* Co-Al compound CoAl₃ in Pm3̄m, -1.2% uniaxial strain parallel to [111]: DFT (PBEsol) (remark: without LO-TO splitting) top zone-centre optical mode 418 cm-1
* NaCl-type LaP: DFT (PBE) (remark: without LO-TO splitting) top zone-centre optical mode 167 cm-1
* chalcopyrite AgGaSe2 in I-42d: DFT-LDA (remark: without LO-TO splitting) top zone-centre optical mode 248 cm-1; vs experiment: highest zone-centre phonon 252 cm⁻¹ (by infrared spectroscopy)
* ordered PbHf₀.₅Ti₀.₅O₃ in Pmm2, (001) biaxial strain, ε∥ = +1.6%, ε⊥ = 0: DFT (PBE) (remark: without LO-TO splitting) top zone-centre optical mode 692 cm-1
* LiSbSe₂, freestanding sheet, in-plane εxx = εyy = +2%: DFT (PBE) (remark: without LO-TO splitting) top zone-centre optical mode 276 cm-1
* ordered Zr₀.₅Ti₀.₅S₂ in P3̄m1, [0001]–[11̄00] shear strain: +1.8%: PBE+D3(BJ) (remark: without LO-TO splitting) top zone-centre optical mode 368 cm-1
* ordered In₀.₅Ga₀.₅S₀.₅Se₀.₅, freestanding sheet: DFT-LDA (remark: without LO-TO splitting) top zone-centre optical mode 321 cm-1
* beryllium nickel oxide (BeNiO₂) in P3m1: SevenNet-0 (machine-learned potential) (remark: without LO-TO splitting) top zone-centre optical mode 737 cm-1
* B1 MgO, -0.8% uniaxial strain parallel to [111]: DFT-LDA (remark: without LO-TO splitting) top zone-centre optical mode 421 cm-1; vs experiment: unstrained MgO (rocksalt, Fm-3m): highest zone-centre phonon 401 cm⁻¹ (powder, IR absorption)
* MgZn3Se4 in Pm-3m: SevenNet-l3i5 (machine-learned potential) (remark: without LO-TO splitting) top zone-centre optical mode 213 cm-1
* ordered ZnSn₀.₅Ge₀.₅O₃ in R3: rigid-ion Morse (force field) (remark: without LO-TO splitting) top zone-centre optical mode 842 cm-1
* wurtzite SiGe in P63mc, -0.8% biaxial strain in the (0001) plane: DFT (PBE) (remark: without LO-TO splitting) top zone-centre optical mode 405 cm-1; vs experiment: Si0.5Ge0.5 (diamond-type random alloy, Fd-3m): highest zone-centre phonon 490 cm⁻¹ (film, 300 K, Raman scattering)
* Ga₂BAs₃ in Imm2, biaxially strained by -2% in the (010) plane: DFT (PBE) (remark: without LO-TO splitting) top zone-centre optical mode 594 cm-1
* Sb₂Te₃ in R3̄m, biaxially strained by -1.5% in the (0001) plane: PET-MAD-S 1.6+D3(BJ) (machine-learned potential) (remark: without LO-TO splitting) top zone-centre optical mode 185 cm-1; vs experiment: unstrained Sb2Te3 (rhombohedral, R-3m): highest zone-centre phonon 165 cm⁻¹ (Raman spectroscopy)
* TaZrCN in P3m1: DFT (PBEsol) (remark: without LO-TO splitting) top zone-centre optical mode 654 cm-1
* γ-MoC in P6̄m2: DFT (PBE) (remark: without LO-TO splitting) top zone-centre optical mode 591 cm-1
* ordered Sn₀.₅GeSi₁.₅N₄ in Pm: PET-OMat-S (machine-learned potential) (remark: without LO-TO splitting) top zone-centre optical mode 971 cm-1
* AlBNAs in R3m: PET-MAD-S 1.6 (machine-learned potential) (remark: without LO-TO splitting) top zone-centre optical mode 820 cm-1
* Sb₂Se₂Te in R3̄m, biaxially strained by +2% in the (0001) plane: PBE+D3(BJ) (remark: without LO-TO splitting) top zone-centre optical mode 184 cm-1
* TiNb₅CN₅ in P4mm: PET-OMat-S (machine-learned potential) (remark: without LO-TO splitting) top zone-centre optical mode 645 cm-1
* Ga₄Al₂N₅Sb in Pm: PET-MAD-S 1.6 (machine-learned potential) (remark: without LO-TO splitting) top zone-centre optical mode 750 cm-1
* CsSnI₂Br perovskite in P4/mmm: DFT (PBEsol) (remark: without LO-TO splitting) top zone-centre optical mode 50 cm-1
* lime (CaO), under 3 GPa: PET-OMat-S (machine-learned potential) (remark: without LO-TO splitting) top zone-centre optical mode 273 cm-1; vs experiment: CaO (Fm-3m) at ambient pressure: highest zone-centre phonon 295 cm⁻¹ (infrared dielectric response)
* ordered InTe₀.₅Se₀.₅ in P4/mmm: PET-MAD-S 1.6 (machine-learned potential) (remark: without LO-TO splitting) top zone-centre optical mode 98 cm-1